[r²SCAN] intermetallic Ce2NiGa12 (space group P4/nbm, no. 125): volume per atom = 18.6 Å^3/atom [measured: volume 18.83 Å³/atom (298 K, diffraction)]
[HSE06] KSbTeO6 (space group P-31c): calculated band gap E_g = 4.70 eV
[r²SCAN] intermetallic Ba3IrAu (space group P2_1/m, no. 11): formation enthalpy = -0.43 eV per atom
[HSE06] magnesium titanium oxide Mg2TiO4 (space group P4_122, no. 91): calculated band gap E_g = 5.31 eV
[r²SCAN] gallium niobium oxide GaNb3O9 (space group Pmc2_1, no. 26), (102) slab: surface formation energy = 0.87 J/m^2
[r2SCAN+rVV10] scandium sulfide Sc3S (space group Cmcm, no. 63): shear modulus μ = 52 GPa, elastic modulus (E) = 126 GPa
[PBEsol] scandium zirconium nitride Sc3ZrN4 (space group Cmmm, no. 65): net magnetic moment μ = 0.00 μB per atom
[r²SCAN] MgCo6Ge6 (space group P6/mmm), (20-21) surface, no spin: surface formation energy = 1.64 J/m^2
[r2SCAN+rVV10] Hg2InBr (space group Cmcm): bulk modulus B_0 = 23 GPa
[evGW0] Ti3GeO8 (space group Cmmm, no. 65): calculated band gap E_g = 3.59 eV
[r²SCAN] AgPSe (space group Pnma, no. 62), V_Ag^× defect, in the silver-rich limit: formation enthalpy = 0.20 eV
[r²SCAN] PrBi7Sn6O24 (space group P1), (114) surface (remark: may be polar): surface formation energy = 1.00 J/m^2
[r²SCAN] Ni3In (space group Pm-3m): volume per atom = 12.7 Å^3/atom
[r²SCAN] uranium copper silicide UCu2Si2 (space group I4/mmm, no. 139): calculated band gap E_g = 0.00 eV [measured: band gap 0 eV (a metal, no gap)]
[r²SCAN] copper tin sulfide CuSn4S8 (space group F-43m, no. 216), (111) slab: r2SCAN E_ads(H2O, molecular) = -0.33 eV
[r²SCAN] rhombohedral Bi2Se3 (space group R-3m, no. 166): clamped-ion permittivity ε_∞ computed with the r2SCAN functional = 15.17 [measured: electronic permittivity 29 (in the basal plane)]
[r²SCAN] Al2GeO5 (space group Pnnm): clamped-ion permittivity ε_∞ computed with the r2SCAN functional = 2.85
[HSE06] zinc gallium oxide ZnGa2O4 (space group Imma, no. 74): net magnetic moment μ = 0.00 μB per atom
[r²SCAN] calcium nickel silicide Ca2Ni3Si5 (space group Ibam, no. 72): average energy of a set of vacancies = 1.54 eV
[r²SCAN] barium yttrium oxide BaY4O6 (space group Cmcm, no. 63): bulk modulus B_0 = 131 GPa
[BEEF-vdW] niobium germanide Nb5Ge (space group Cmmm, no. 65), F_i defect (remark: in a cell of 12 atoms): binding energy E_b of one inserted F atom = 1.40 eV, excess volume of the cell with one added F atom over the pristine cell = 11.0 Å3
[r2SCAN+rVV10] N3SO2F (space group Cc, no. 9): net magnetic moment μ = 0.00 μB per atom
[r2SCAN+rVV10] thulium lead telluride Tm2PbTe (space group I4_1/amd, no. 141), (105) slab: surface formation energy = 0.97 J/m^2
[r²SCAN] Hf3In4 (space group P4/mbm): volume per atom = 23.2 Å^3/atom